Calculated properties

Formula  Space group  Theory  Remark  Result  experimental value
I4/mmm Pt2Si(101) on Pm-3m TbHg(111)  -  r2SCAN+rVV10  -  interfacial work of separation 3.24 J/m²; minimum atom–atom distance between film and substrate 2.59 Å; Φ(Pt2Si) − Φ(TbHg) 2.10 eV  -
AgGaTe2  I-42d  r2SCANh  -  theoretical direct band gap 1.29 eV; ρ 5.88 g/cm^3; energy above the convex hull of competing phases -48 meV/atom  band gap 1.32 eV, density 6.05 g/cm³ (chalcopyrite, X-ray)
Mo3Ru on amorphous Al2O3  -  r2SCAN with HSE06 band edges  a learned potential made the glass; doubtful  Schottky barrier height for holes 4.27 eV  -
TiO2(112) [I41/amd] covered by orthorhombic HfGeTe4(010)  -  r2SCAN+rVV10  -  interfacial work of separation 0.205 J/m²; minimum atom–atom distance between film and substrate 2.99 Å; interface dipole -0.817 eV  -